{"compound": "NiAgGa4", "space_group": "P4/mmm", "system": "-1% [001] uniaxial strain", "method": "BEEF-vdW", "average volume per atom [Å^3/atom]": 18.2}
{"compound": "Ta2WTe3S3", "space_group": "Cm", "method": "rev-vdW-DF2", "average volume per atom [Å^3/atom]": 22.6}
{"compound": "PbAg2S2", "space_group": "I41/amd", "method": "DFT (r2SCAN)", "average volume per atom [Å^3/atom]": 23.5}
{"compound": "wurtzite AlN", "space_group": "P63mc", "experiment": "volume 10.43 Å³/atom (diffraction)", "method": "PBEsol+D3(BJ)", "average volume per atom [Å^3/atom]": 10.4}
{"compound": "CdHg3Te4", "space_group": "R3m", "method": "PET-MAD-S 1.6+D3(BJ) (machine-learned potential)", "average volume per atom [Å^3/atom]": 34.8}
{"compound": "W3MoS8", "space_group": "Imm2", "system": "(010) in-plane biaxial strain of -1%", "method": "r2SCAN+D3(BJ)", "average volume per atom [Å^3/atom]": 17.7}
{"compound": "Pb2TiO3F2", "space_group": "P4/nmm", "method": "SevenNet-l3i5 (machine-learned potential)", "average volume per atom [Å^3/atom]": 14.9}
{"compound": "KLaSn2O6", "space_group": "P4/mmm", "system": "-2.4% [100] uniaxial strain", "method": "vdW-DF-cx", "average volume per atom [Å^3/atom]": 13.7}